First-principles data

With HSE06 hybrid DFT, we obtain for the (100) surface of LaTiSb2 [P4/nmm] (12.7 Å film) a DOS near EF (about ±0.2 eV) of 0.682 states/eV per atom.
Calculations on the (110) surface of AgCu2 [I4/mmm] (5.7 Å film) with EAM (force field) yield a surface energy of 1.15 J/m^2.
Calculations on Y6ZnTe3S2 [#12] with HSE06 hybrid DFT yield a DOS near EF (about ±0.4 eV) of 0.330 states/eV per atom.
With PET-MAD-S 1.6 (machine-learned potential), we obtain for NbPdGa [#107] a formation energy of -0.44 eV per atom.
Calculations on Ac4CoCl5 [#71] with DFT (PBEsol) yield a formation energy of -1.66 eV per atom.
Calculations on CoSb2O6 [P-31m] with WC (remark: not the ground state) yield a max. atomic spin moment ms of 2.595 Bohr magnetons. Measurements on CoSb2O6 (P42/mnm) find an ordered moment of 3.3 μB (for Co, give or take 0.2, extrapolated to 0 K, by neutron diffraction).
With HSE06 hybrid DFT, we obtain for Cu2InAlS3Se [#1] a computed max. energy gap near EF of 1.893 eV and a computed energy gap between occupied and unoccupied states of 1.893 eV.
Calculations on the S_I defect (site 2 of 5) in NbI5 [#14] (1/20 substitution) with HSE06+D3(BJ) yield a substitutional energy of 1.16 eV.
With DFT (PBEsol), we obtain for CaCl2-type PtO2 (100) (6.7 Å thick) a surface energy of 1.72 J/m^2.
With DFT-LDA, we obtain for HfZr2N (010) [#71] (8.8 Å thick) a computed band gap Eg of 0.00 eV.
Calculations on zinc-blende BP (110) (4.8 Å thick) with PET-MAD-S 1.6 (machine-learned potential) yield a surface energy of 2.10 J/m^2.
With DFT (PBEsol), we obtain for Al4GaB5P8As2 [Cm] (remark: doubtful: it relaxed to a cell whose proportions differ from the given one's by over 8%) a volume per atom of 16.1 Å³/atom.
Calculations on In2BiO5 (110) [#15] (10.0 Å thick) with BEEF-vdW (remark: doubtful: it includes the strain energy of another functional's geometry) yield a surface energy of 1.15 J/m^2.
Calculations on Ga5P2Sb3 (11-20) [#160] (8.3 Å thick) with r2SCAN meta-GGA yield a surface energy of 0.52 J/m^2.
With r²SCAN+SOC, we obtain for the neutral v_Sr defect in Sr2Cu4GeP3 [#115] (vs. pure elements, 40 atoms/cell) (remark: doubtful: it includes the strain energy of another functional's geometry) an energy of formation of 3.82 eV.
Calculations on Ga5PAs4 (100) [#119] (4.0 Å thick) with WC yield a CBM depth below vacuum of 3.60 eV.